DFT results

Co1 Mo3 (space group C2/m); PET-OMat-S (machine-learned potential); cell volume per atom 14.6 Å³ per atom
Al2 N5 Sc2 Y1 (space group R3m), under biaxial strain of +3% in the (0001) plane; r2SCAN; cell volume per atom 11.3 Å³ per atom
As1 B5 N4 (space group I-4m2); r2SCAN; cell volume per atom 7.2 Å³ per atom
Na2LaScSeS3 (space group Pm), -1% biaxial strain in the (010) plane; HSE06; cell volume per atom 23.3 Å³ per atom
Ga1 Pt1 Sn2 Sr1 (space group Fmm2); HSE12s; cell volume per atom 24.1 Å³ per atom
CaAg2SiS4 (space group I-42m); vdW-DF-C09 (remark: doubtful: it relaxed to a cell whose proportions differ from the given one's by over 8%); cell volume per atom 22.3 Å³ per atom
AgBiSF2 (space group Cmcm); r2SCAN; cell volume per atom 19.6 Å³ per atom
β-Mg₂V₂O₇, +1.6% strain applied along the [100] axis; r2SCAN; cell volume per atom 12.1 Å³ per atom; vs measured: unstrained Mg2V2O7 (P-1): volume = 12.13 Å³/atom (diffraction)